Simulation summary

r2SCAN meta-GGA run on TiVWB3 [No. 31] finished: V/N = 9.9 Å3/atom
r2SCAN+rVV10 run on SiAs2Se5 [No. 2] finished: V/N = 27.1 Å3/atom
r2SCAN+rVV10 run on RhZrSbSe5 [No. 62] finished: V/N = 24.6 Å3/atom
r2SCAN+U run on NiIn2O5 [No. 2] finished: V/N = 11.9 Å3/atom
HSE06 hybrid DFT run on Ni2NbO5 [P-1] finished: V/N = 10.5 Å3/atom
r2SCAN meta-GGA run on MnAs [No. 129] finished: V/N = 21.8 Å3/atom; vs experiment: MnAs (Pnma): volume = 16.73 Å³/atom (diffraction)
r2SCAN meta-GGA run on K3TmSb2 [No. 72] finished: V/N = 42.0 Å3/atom
r2SCAN+rVV10 run on InGaS3 [Cmc21] finished: V/N = 22.3 Å3/atom